First-principles data

formula, space group, experiment, theory, mean atomic volume [Å3/atom]
Ba₃Y₂WO₉, P-3m1, -, r2SCAN, 15.5
Te3Se4, C2/m, -, r²SCAN+rVV10, 30.3
YZr₉O₂₀, P1, -, r2SCAN, 11.6
SrHfF₆, P2₁/c, "volume = 15.94 Å³/atom (293 K, diffraction)", r2SCAN, 16.0
NaTeF5, Pnma, volume = 15.44 Å³/atom (diffraction), r2SCAN, 15.2
saltonseaite (K₃NaMnCl₆), -, volume = 26.80 Å³/atom (diffraction), r²SCAN+U+rVV10, 25.7
KCr₃O₈, C2/m, volume = 14.89 Å³/atom (diffraction), r²SCAN+U, 14.8
Ba₂SrV₂O₈, R3m, -, r2SCAN, 15.2
Dy(SeO3)Cl, Pnma, -, r2SCAN, 18.5
Ca₃SbAs, Pmmn, -, r²SCAN+rVV10, 29.6
Eu2Mg3H10, C2/m, -, r2SCAN, 11.0
Cu₂MgSiSe₂S₂, Fmm2, -, r2SCAN, 20.2
LuCrO₃, Pnma, -, r²SCAN+U, 10.6
Y₂O₂(O₂), C2/m, Y2O2(O2) (P21/c): volume = 17.16 Å³/atom (diffraction), r2SCAN, 12.9
MnTi(BO₃)₂, R-3, -, r²SCAN+U, 9.6
K₂ZnTe₂, Ibam, -, r²SCAN+rVV10, 34.7